Calculated properties

HISS run on indium monoxide in I4/mmm finished: computed band gap = 2.41 eV
HSE run on M'-lutetium tantalate in P2/c, biaxial ε∥ = -1.2%, (100) plane finished: computed band gap = 5.72 eV
B1WC run on grossite calcium dialuminate finished: computed band gap = 5.60 eV
r2SCAN+rVV10 run on ScRh₂Ni in P4/mmm, in the ScRh₂Pt lattice finished: computed band gap = 0.00 eV
MGGAC run on BaAlGaB₂O₇ in R3 finished: computed band gap = 5.36 eV
r2SCAN+rVV10 run on Ca₂Ga₂Al₂Se₃S₅ in P1 finished: computed band gap = 1.63 eV
GW (G₀W₀@r2SCAN) run on RbScO₂ in P6₃/mmc, at 3 gigapascals finished: computed band gap = 5.61 eV
HSE12s run on Zr₂PdAuCu₂In₂ in P4̄m2, in the Zr₂PdNiCu₂In₂ lattice finished: computed band gap = 0.00 eV
SCAN run on WRhCu4 in F-43m finished: computed band gap = 0.00 eV
HSE run on Ba4P2FBr in P2/m finished: computed band gap = 1.67 eV
GGA-PBEsol run on Ag₂SnPbBr₆ in Cm, biaxial ε∥ = -1%, (001) plane finished: computed band gap = 2.14 eV
HSE run on MgZn₂STeSe in C2 finished: computed band gap = 2.45 eV
HSE03 run on red lead in Pbam finished: computed band gap = 1.68 eV; vs measured: Pb3O4 (red lead, P42/mbc): band gap = 2.14 eV
HSE03 run on SrCu₂O₂ in I4₁/amd, +2% uniaxial deformation along [001], cell otherwise fixed finished: computed band gap = 3.01 eV; vs measured: unstrained SrCu2O2 (I41/amd): band gap = 3.34 eV (polycrystal, spectroscopic ellipsometry)
HSE run on InGa₂B₂Sb₅ in R3m (remark: doubtful) finished: computed band gap = 0.26 eV
HSE run on CsRb4AgO2Te in P4/mmm finished: computed band gap = 2.41 eV
r²SCAN run on RbKTeSe in P3m1 finished: computed band gap = 0.75 eV
HSE run on Ag₅Si in P6̄2m finished: computed band gap = 0.00 eV
HSE run on AlBN₂ in Pmn2₁ finished: computed band gap = 5.62 eV
PBEsol+DMFT run on MnNiO₂ in Cmmm, at 4 gigapascals finished: computed band gap = 3.35 eV
LDA+U run on CuCoS₂ in P2₁/m finished: computed band gap = 0.24 eV
GGA-PBEsol run on Rb₂K₂CdBi₂ in R3̄m finished: computed band gap = 0.34 eV
DD-PBE0 run on barium yttrium oxide in Fd3̄m finished: computed band gap = 5.76 eV
HSEsol run on KTaAs2 in I-42d finished: computed band gap = 0.99 eV
r²SCAN run on Al₅N₂P₃ in R3m finished: computed band gap = 0.27 eV
HSE run on InAl₂BN₄ in P4̄2m, biaxial ε∥ = +1%, (001) plane finished: computed band gap = 3.20 eV
DD-RSH-CAM run on calcium titanate-type magnesium aluminate finished: computed band gap = 9.29 eV
HSE06+D3(BJ) run on calcium thioaluminate in R3̄m finished: computed band gap = 2.86 eV; vs measured: CaAl2S4 (Fddd): band gap = 4.63 eV (single crystal, 300 K, optical energy gap)
HSE12s run on Ta₂Ni in I4/mmm finished: computed band gap = 0.00 eV; vs measured: Ta2Ni (C16, I4/mcm): band gap = 0 eV (a metal, no gap)
PBEsol+D3(BJ) run on Ga₄N₃P in Pm finished: computed band gap = 0.00 eV
TM run on Hf₄RhZn in P4/mmm finished: computed band gap = 0.00 eV
HSE run on CaLaNi in I4mm finished: computed band gap = 0.00 eV